Simulation summary

| Crystal | Space group | System | Theory | Remark | Result | measured |
|---|---|---|---|---|---|---|
| monoclinic InTe (indium monotelluride) | C2/m | - | HSE06@PBE | - | calculated direct band gap 0.598 eV | InTe (tetragonal TlSe-type, I4/mcm): band gap = 0.4 eV (77 K, scanning tunnelling spectroscopy) |
| monoclinic hafnium titanium vanadium oxide HfTiV2O8 | Pm | +2.4% equibiaxial strain in (010), other strain components zero | DFT-PBEsol | - | mean distance to the closest neighbouring atom 1.846 Å; shortest bond length from O to its first coordination sphere 1.730 Å; maximum first-shell O–neighbour separation r_max 2.122 Å | - |
| orthorhombic lithium vanadium niobium oxide Li2VNbO6 | Amm2 | in the Li2TaNbO6 lattice | AM05 | - | calculated electronic band gap 2.17 eV | - |
| TiTaO4 | P-4m2 | - | SevenNet-l3i5 (machine-learned potential) | - | atomic volume 10.5 A^3/atom | - |
| NbWSe3Te | P3m1 | +1.5% biaxial strain in the (0001) plane | PBE+D3(BJ) | - | atomic volume 22.0 A^3/atom | - |
| cubic intermetallic Ni2CoSn | F-43m | - | WC | not the ground state; without LO-TO splitting | highest phonon wavenumber at q = 0 (without LO–TO splitting) 257 1/cm | - |
| SrMnO3 | I4/mcm | - | DFT-PBE | - | ρ 5.640 g/cc; mean distance to the closest neighbouring atom 2.059 Å; cell length a 5.408 Å; lattice parameter c 7.673 Å; average Sr-site bond length (8 nearest neighbors) 2.668 Å | - |
| Ag2ZnSnS4 | I-4 | - | DFT-PBEsol | - | calculated direct band gap 0.374 eV | - |
| monoclinic cobalt zinc oxide CoZnO2 | Cm | -2.25% equibiaxial strain in (001), other strain components zero | rigid-ion Morse (force field) | - | energy relative to the unstrained structure 12.29 meV atom⁻¹; average of the two in-plane principal stresses (tension taken as positive) -7.794 GPa | - |
| hexagonal NbVW2S4Se4 | P-6m2 | - | MACE-MPA-0 (machine-learned potential) | doubtful: it includes the strain energy of another functional's geometry | formation energy -0.71 eV atom⁻¹ | - |
| tetragonal MgZr2P3Cl | P4/mmm | - | MACE-MPA-0 (machine-learned potential) | - | Voigt–Reuss–Hill shear modulus 56.17 GPa; Young's modulus E in the Hill approximation 139.9 GPa; elastic stiffness coefficient c11 177.3 GPa; elastic stiffness coefficient c12 78.41 GPa; elastic stiffness coefficient c13 20.88 GPa; elastic stiffness coefficient c33 228.9 GPa | - |
| trigonal zirconium titanium tantalum nitride ZrTiTaN3 | P3m1 | - | PET-OMat-S (machine-learned potential) | - | formation energy -1.50 eV atom⁻¹ | - |
| monoclinic Si7Ge4Sn3 | Cm | biaxial ε∥ = +1.2%, (010) plane | GFN1-xTB (tight binding) | - | atomic volume 24.8 A^3/atom | - |
| monoclinic CdSn2Se2Te | C2 | 50% unlike-species pairs, C2 ordering | PET-OMat-S (machine-learned potential) | - | formation energy -0.39 eV atom⁻¹ | - |
| trigonal AgSbOTe | P3m1 | - | DFT (r2SCAN) | - | average DOS within approximately ±0.4 eV of the Fermi level 0.374 states/eV per atom | - |
| Ga2Al2P3As | Pm | +1.2% biaxial strain in the (100) plane | HSE06@PBE | - | calculated direct band gap 2.141 eV | - |
| monoclinic SnSiO4 | P2 | -4.5% strain applied along the [010] axis | DFT-PBEsol | - | cell length a 5.815 Å; length of lattice vector b 5.013 Å; lattice parameter c 8.449 Å; ρ 4.309 g/cc; mean distance to the closest neighbouring atom 1.719 Å; shortest bond length from Si to its first coordination sphere 1.618 Å | - |
| monoclinic Al4PAs3 | Pc | - | DFT-PBE | - | atomic volume 22.9 A^3/atom | - |
| tetragonal AlGaB2P4 | P-42m | - | DFT (LDA) | without LO-TO splitting | highest phonon wavenumber at q = 0 (without LO–TO splitting) 684 1/cm | - |
| Ni2AlO4 | Fd-3m | - | DFT (r2SCAN) | - | magnetic moment per atom 0.43 μB per atom | - |
| hexagonal SbBN2 | P-62m | - | DFT (r2SCAN) | doubtful: it includes the strain energy of another functional's geometry | formation energy 0.42 eV atom⁻¹ | - |
| InSbSTe2 | - | sheet | PBE+SOC | doubtful | valence band maximum below the vacuum level 5.56 eV | - |
| monoclinic BaSrHfZrO6 | P2/m | under an applied pressure of 2 GPa | DFT-PBE | - | mh* (harmonic average over directions) 1.276 m_0 | - |
| hexagonal lithium phosphide | P63/mmc | - | DFT-PBE | - | minimum optical phonon frequency ω_min at the Γ point (imaginary modes negative) 126.9 1/cm | - |
| hexagonal KSrCO3F | P-6m2 | - | GW (G0W0 from PBE) | - | calculated electronic band gap 6.80 eV | optical gap = 6.36 eV (single crystal, UV transmission cut-off wavelength) |
| monoclinic hafnium titanium molybdenum nitride Hf3Ti2MoN6 | Pm | biaxial ε∥ = -2.4%, (010) plane | DFT (r2SCAN) | - | cell length a 5.318 Å; length of lattice vector b 3.170 Å; lattice parameter c 7.362 Å; ρ 10.85 g/cc; mean distance to the closest neighbouring atom 2.118 Å; shortest bond length from N to its first coordination sphere 2.003 Å | - |
| monoclinic NiPS3 (nickel thiophosphate) | C2/m | biaxial ε∥ = -1%, (001) plane | DFT (LDA) | doubtful: the gap is so narrow that the bands may be inverted | mh* (harmonic average over directions) 0.666 m_0 | - |
| rhombohedral indium gallium aluminum antimonide InGa2AlSb4 | R3m | - | PET-MAD-S 1.6 (machine-learned potential) | - | formation energy -0.23 eV atom⁻¹ | - |
| trigonal Tl8WSSe6 | P3m1 | - | DFT (LDA) | doubtful: it includes the strain energy of another functional's geometry | formation energy 0.12 eV atom⁻¹ | - |
| trigonal WMo3Se2Te6 | P3m1 | biaxial ε∥ = +2.4%, (0001) plane | rVV10 | doubtful: the gap is so narrow that the bands may be crossed or inverted | calculated electronic band gap 0.04 eV | - |
| trigonal indium aluminum antimonide InAlSb2 | P3m1 | biaxial ε∥ = -1%, (0001) plane | RPBE | - | atomic volume 33.9 A^3/atom | - |
| B1 magnesium telluride | - | P3221 before optimization | PET-MAD-S 1.6+D3(BJ) (machine-learned potential) | - | atomic volume 25.7 A^3/atom | MgTe (P63mc): volume = 33.00 Å³/atom (diffraction) |